Simulation summary

Formula	Symmetry	System	observed	Theory	Volume [Å³ per atom]
orthorhombic Sb2S3	-	+1.5% biaxial strain in the (100) plane	unstrained Sb2S3 (Pnma): volume = 24.30 Å³/atom (diffraction)	r2SCAN+D3(BJ)	24.9
Nb3S5Se	#156	-	-	rev-vdW-DF2	19.6
InHBr2	I4/mcm	-	-	MACE-MPA-0 (machine-learned potential)	29.3
AlBN2	P-4m2	-	-	PET-OMat-S (machine-learned potential)	8.1
Nb6Mg3O11	#164	-0.75% biaxial strain in the (10-10) plane	unstrained Nb6Mg3O11 (P-3m1): volume = 11.80 Å³/atom (diffraction)	HSE06	11.6
Mg4S2SeTe	#115	-	-	revTPSS	26.3
Al2MnB2	#127	-	-	optB86b-vdW	9.8
AlCu2Rh2Ti3	#25	-	-	r2SCAN	14.6
Sn3Si4C2Ge5	R3m	-	-	LDA	20.6
Al7P2As3Bi2	#160	-	-	PET-OMat-S (machine-learned potential)	25.2
HgAg2GeSe4	#31	-	-	SevenNet-0 (machine-learned potential)	27.7
Al5SeS4	#71	-	-	r2SCAN+SOC	17.8
Ni2Ru2WNb	#44	-	-	PBEsol	13.5
Y2Pd3ZnSi4	P-4m2	-2% biaxial strain in the (001) plane	-	PET-OMAD-S (machine-learned potential)	16.6
Nb3Si2	#127	-3% biaxial strain in the (110) plane	-	r2SCAN	15.2
Al2Co2Ir2CuHf	#115	+1.5% biaxial strain in the (001) plane	-	r2SCAN	13.6